According to MACE-MPA-0 (machine-learned potential), InBSb₂ (Cm) has an energy of formation of 0.47 eV/atom.
At the PW91 level, Rb₂PdAgF₆ (I4/mmm) (-3% [001] uniaxial strain, lateral dimensions fixed) shows a density of states within about 0.2 eV of the Fermi level of 0.392 states/eV per atom, an energy relative to the unstrained cell of 4.093 meV/atom and a uniaxial stress, positive in tension of -2.894 GPa.
At the PBEsol level, Li₂MnO₂ (Immm) (remark: not the ground state; doubtful: the run may have ended in a false, metastable or unconverged electronic or spin state) shows a net moment of 0.60 μB/atom.
At the PET-OMAD-S (machine-learned potential) level, ordered Sn₀.₀₆₂₅Ge₀.₀₆₂₅Si₀.₈₇₅ (P-42m) (ε_[001] = +3%, uniaxial) shows a volume of 21.2 Å³/atom.
At the PET-OMat-S (machine-learned potential) level, IrCo₃GeSi₃ (R3) shows an energy of formation of -0.48 eV/atom.
At the r²SCAN level, Cs₂KVF₆ (R-3m) shows a net moment of 0.20 μB/atom.
According to PET-OMAD-S (machine-learned potential), Cu₂NI (C2) has a shear modulus (Hill average) of 12.19 GPa, a Young's modulus (Hill average) of 34.74 GPa, a Poisson's ratio (Hill average) of 0.424, a longitudinal speed of sound in a polycrystal of 4.011 km/s, a transverse speed of sound in a polycrystal of 1.454 km/s and an elastic Debye temperature of 183.3 K.
At the PBEsol level, ordered Sn₀.₂₅Si₀.₂₅Ge₀.₅ (P31m) (under biaxial strain of +3% in the (0001) plane) shows a density of states within about 0.4 eV of the Fermi level of 0.112 states/eV per atom, an energy relative to the unstrained cell of 18.87 meV/atom and a mean in-plane stress, positive in tension of 3.997 GPa.
According to PBEsol, Sr₂BiTaO₆ (P4/mmm) has an energy of formation of -2.39 eV/atom.
According to HSE06, a sheet of AlBCO has a calculated smallest direct gap of 3.337 eV.
Measurements on SnSe (orthorhombic distorted rock salt, Pnma) find a density of 6.18 g/cm³ (300 K). According to r²SCAN+rVV10, beta-SnSe (Cmcm) has a lattice constant a of 4.247 Å, a lattice constant b of 11.79 Å, a lattice constant c of 4.227 Å, a density of 6.202 g/cm³, a mean distance to the nearest neighbour of 2.703 Å and a shortest distance from Sn to another atom of 2.703 Å.
At the HSE06@PBE level, Ga₂Al₂GeO₈ (C2/m) shows a calculated band gap of 5.04 eV.
As measured, Ga0.5In0.5P (alloy, F-43m) has a highest zone-centre phonon of 372 cm⁻¹ (infrared transmission). At the GFN1-xTB (tight binding) level, CuAu-type Ga₀.₅In₀.₅P (remark: without LO-TO splitting) shows a top optical phonon of 334 cm-1.
According to PBE, KAu₃S₂ (C2/m) has a volume of 28.3 Å³/atom.
At the HSE06@PBE level, HfSiC₂ (P6₃mc) (under biaxial strain of +1.5% in the (10-10) plane) shows a calculated smallest direct gap of 1.718 eV.
According to MACE-MPA-0 (machine-learned potential), Ga₃AlN₂As₂ (Cmm2) (under biaxial strain of -1% in the (001) plane) (remark: doubtful: it relaxed to a cell whose proportions differ from the given one's by over 8%) has a volume of 16.4 Å³/atom.
According to PBE, an isolated sheet of cadmium(II) chloride (CdCl₂) has an electron affinity of 3.97 eV.
According to PBE, BST50 (BaSrTi₂O₆) (Fm-3m) has a volume of 12.7 Å³/atom.
At the PBEsol level, ordered Sc₀.₅Ga₀.₅N (P4/mmm) (in the ScInN₂ lattice) shows a shear modulus (Hill average) of 86.17 GPa, a Young's modulus (Hill average) of 205.7 GPa, an elastic constant C11 of 282.4 GPa, an elastic constant C12 of -23.93 GPa, an elastic constant C13 of 84.77 GPa and an elastic constant C33 of 153.2 GPa.
As measured, GeO2 (P42/mnm) has a volume of 9.26 Å³/atom (diffraction). At the PBE level, GeO2 (R32) shows a volume of 19.4 Å³/atom.
According to LDA, Ti₂MoWCN (Imm2) (under biaxial strain of +1% in the (001) plane) has a density of states within about 0.2 eV of the Fermi level of 0.859 states/eV per atom.
According to PET-OMAD-S+D3(BJ) (machine-learned potential), PbCdI4 (P3m1) has an energy of formation of -0.90 eV/atom.
At the MACE-MPA-0+D3(BJ) (machine-learned potential) level, Ba₂ZrSnO₆ (P4/mmm) shows an elastic constant C44 of 80.01 GPa, a Poisson's ratio (Hill average) of 0.251, a longitudinal speed of sound in a polycrystal of 6.303 km/s, a transverse speed of sound in a polycrystal of 3.636 km/s and an elastic Debye temperature of 489.9 K.
At the PBE+U level, K2NiAlF7 (Imma) shows an energy of formation of -3.22 eV/atom.
In the lab, Tl3AsSe3 (R3m) shows a band gap of 1.3 eV. At the GLLB-SC level, Tl3AsSe3 (R3m) shows a calculated band gap of 1.70 eV.
At the PBE level, TiSi3O8 (C2/m) (remark: doubtful) shows a mean electron mass of 2.49 m_e.
According to PBEsol, manganese monosulfide (MnS) (F-43m) (at 2 GPa) has a calculated band gap of 0.00 eV.
According to r²SCAN, RbAgI₂ (P-3m1) (at 4 GPa) has a lowest optical phonon at the zone centre (negative if imaginary) of 65.36 cm⁻¹.
At the r²SCAN level, low quartz (silicon dioxide) (biaxially strained by +1% in the (0001) plane, cell otherwise fixed) (remark: doubtful) shows a hole mass (harmonic mean over directions) of 3.297 m_e.
According to PBE, Li₂Cu₄BiAsO₈ (P4mm) has an energy of formation of -1.03 eV/atom.
At the PW91 level, cubic perovskite lanthanum aluminum oxide (under biaxial strain of +1.6% in the (001) plane) shows a mean electron mass of 0.56 m_e.
In the lab, Ir (Fm-3m) shows a transverse speed of sound of 3.29 km/s (polycrystal). In the lab, Ir (fcc, Fm-3m) shows a Poisson's ratio of 0.26 (293 K) and a longitudinal speed of sound of 5380 m/s (293 K). According to PBE, hcp Ir (P63/mmc) has an elastic constant C13 of 234.1 GPa, an elastic constant C33 of 595.0 GPa, an elastic constant C44 of 96.80 GPa, a Poisson's ratio (Hill average) of 0.317, a longitudinal speed of sound in a polycrystal of 4.973 km/s and a transverse speed of sound in a polycrystal of 2.575 km/s.